Calculated properties

Rb₂KAsCl₅F (space group I4mm) / r2SCAN meta-GGA / calculated E_gap 3.77 eV
hexagonal GeO₂(0001) slab, 5.8 Å film / HSE06 hybrid DFT / calculated E_gap 3.48 eV [experiment: bulk GeO2 (hexagonal, quartz type, P3121): band gap = 6.6 eV]
Ta₂O₅(010) slab (space group Cmmm), 6.4 Å film / HSE06@PBE / calculated E_gap 3.83 eV [experiment: bulk Ta2O5 (phase not stated): band gap = 4.1 eV (approximate value)]
GeS₂ (space group P4₂/nmc), nanosheet, 4 layers / HSE06@PBE / calculated E_gap 2.21 eV [experiment: bulk GeS2 (phase not stated): band gap = 3.4 eV]
SnSi3C2Ge2 (space group P3m1), (11-20) surface, 3.6 Å film / DFT (PBE) / calculated E_gap 0.74 eV
AgCuS (space group Cmcm), (100) surface, 7.8 Å film / DFT (PBE) / calculated E_gap 1.51 eV [experiment: bulk AgCuS (room-temperature orthorhombic (beta), Cmc21): band gap = 1.25 eV (powder, 300 K, diffuse reflectance)]
AgCrS₂(112̄0) slab (space group R3m), 5.2 Å film / vdW-DF-cx / calculated E_gap 0.00 eV
ScBAl₂N₄ (space group P4̄2m) / HSE06 hybrid DFT / calculated E_gap 3.61 eV
SiSn (space group Pmm2), (100) surface, 10.7 Å film, hydrogen-capped / DFT (PBE) / calculated E_gap 0.84 eV
Mg₃ZnS₃Se (space group Amm2) / mBJ / calculated E_gap 3.74 eV
AlBP₂, nanosheet / HSE06@PBE / calculated E_gap 2.30 eV
Co₂C(100) slab (space group Pnnm), 6.5 Å film / DFT (PBEsol) / calculated E_gap 0.00 eV